Calculated properties

Q: What does r2SCAN give for Ag2(NO3)I (space group #19)?
A: The shear modulus is 8 GPa and the Young's modulus is 22 GPa.

Task: estimate the r2SCAN result for TiTaN (space group #31).
Answer: shear modulus 146 GPa and Young's modulus 366 GPa

Task: estimate the r2SCAN+rVV10 result for Tl4Sb (space group #124).
Answer: energy of formation 0.04 eV per atom

Task: estimate the the study of a defect (r2SCAN+rVV10, against HSE06's band edges) result for interstitial O in Ag2InGaTe2Se2 (space group C2).
Answer: defect's formation energy in mid-gap, under the growth that favours it 1.69 eV and interstitial's formation energy in mid-gap, from its element -1.07 eV

Q: What does DD-r2SCANH with spin-orbit coupling give for Zn2BeO3 (space group #9)?
A: The excess of the least direct gap over the band gap by DD-r2SCANH is 0.00 eV.

Task: estimate the r2SCAN+rVV10 result for Ac2InTe (space group #225).
Answer: density 8.41 g/cm³, energy above competing phases 311 meV/atom, cohesive energy 4.10 eV/atom and states at Fermi level 1.16 per eV per atom

Q: What does a Pourbaix diagram (r2SCAN, with tabulated energies of ions and oxides) give for ferroelectric orthorhombic HfO2 (pH: 7)?
A: The driving force to decompose in water at pH 7 and 1.23 V is 0.00 eV per atom, the share of its atoms other than O and H that dissolve or leave as gas at pH 7 and 1.23 V is 0.00 % and the volume of the solids with oxygen that it turns into at pH 7 and 1.23 V, over its own is 0.0.

Task: estimate the r2SCAN result for NaErCl4 (space group P2/c).
Answer: volume 26.9 Å³ per atom

Q: What does r2SCAN give for GdPdIn (space group #62)?
A: The shear modulus is 26 GPa and the Young's modulus is 72 GPa.

Task: estimate the r2SCAN result for SrLaInO4(100) (space group #62).
Answer: surface energy 0.99 J/m²

Q: What does r2SCAN give for CrBe4Al (space group #164)?
A: The density is 3.26 g/cm³, the energy above competing phases is 22 meV/atom, the cohesive energy is 3.84 eV/atom and the states at Fermi level is 0.24 per eV per atom.

Q: What does r2SCAN+rVV10 give for Ba4GeP4 (space group #218)?
A: The density is 4.41 g/cm³, the energy above competing phases is -5 meV/atom and the cohesive energy is 4.17 eV/atom.